HSE06 run on Pb3Cd2S3Te2 [R3m], +3% uniaxial strain along [1-100] finished: mean atomic volume = 27.6 Å3/atom
PBEsol run on K2PdF3Cl [Amm2] finished: mean atomic volume = 19.6 Å3/atom
PBEsol run on MnNi2 [P21/m], -3% uniaxial strain along [100] finished: mean atomic volume = 10.6 Å3/atom
OFR2 run on MoFeIrGe [F-43m] (remark: not the ground state) finished: mean atomic volume = 13.7 Å3/atom
PBEsol run on BaPtPb3 [I4mm] finished: mean atomic volume = 29.2 Å3/atom
SevenNet-l3i5 (machine-learned potential) run on LaPt4CuGa2 [C2/m], -0.75% biaxial strain in the (001) plane finished: mean atomic volume = 17.5 Å3/atom
rVV10 run on CuInSb [I4mm] finished: mean atomic volume = 22.9 Å3/atom
PBEsol run on tetragonal BaCoS2 [P4/nmm] finished: mean atomic volume = 20.1 Å3/atom [experiment: volume 23.32 Å³/atom (diffraction)]
LAK run on NiAs-type IrSn [P63/mmc] finished: mean atomic volume = 20.2 Å3/atom [experiment: volume 19.05 Å³/atom (diffraction)]
HSE06 run on AcLaTl2Te3Se [P1] finished: mean atomic volume = 38.2 Å3/atom
OFR2 run on RbTmO2 [R-3m] finished: mean atomic volume = 16.3 Å3/atom [experiment: volume 16.57 Å³/atom (diffraction)]
PET-MAD-S 1.6 (machine-learned potential) run on Sb2Au2Sn [P3m1] finished: mean atomic volume = 25.1 Å3/atom